Q: What does DFT-HSE06 give for BaCa2F8 in C2/m?
A: The calculated least direct gap is 2.90 eV and the calculated band gap with spin-orbit coupling is 2.83 eV.

Task: estimate the DFT-r2SCAN result for scheelite-type potassium perrhenate.
Answer: mean electron mass 3.40 electron masses

Q: What does DFT-r2SCAN give for NaAg$_2$Cd$_4$ in I4/mmm?
A: The resistivity times mean free path along worst axis is 17.2 ×10⁻¹⁶ Ω m².

Q: What does DFT-r2SCAN give for LaPt2Si3 in I4/mmm?
A: The permittivity at 633 nm (ε1) is 5.1 and the permittivity at 633 nm (ε2) is 13.

Q: What does r²SCAN shifted to the HSE06 gap give for strontium oxide in P6$_3$/mmc?
A: The refractive index at 589 nm (across c) is 1.90 and the refractive index at 589 nm (along c) is 1.91.
Measurements on SrO (Fm-3m) find a refractive index of 1.87 (at 589.3 nm, 293 K) and a refractive index of 1.8695 (at 600 nm).

Q: What does r²SCAN+U give for YCu3V4O12 in C2/m?
A: The colour CIELAB (L*) is 54, the colour CIELAB (a*) is -2, the colour CIELAB (b*) is -1 and the colour CIELAB (C*) is 2.

Q: What does DFT-r2SCAN give for HfZnGa$_2$ in P4/mmm?
A: The shear modulus is 71.6 GPa, the Young's modulus is 178 GPa, the Poisson ratio is 0.24, the density is 9.84 g/cm³, the hydrostatic bulk modulus is 116 GPa and the universal anisotropy index is 0.03.

Q: What does DFT-HSE06 give for Ca2GaRuO6 in P21/c?
A: The calculated least direct gap is 2.37 eV.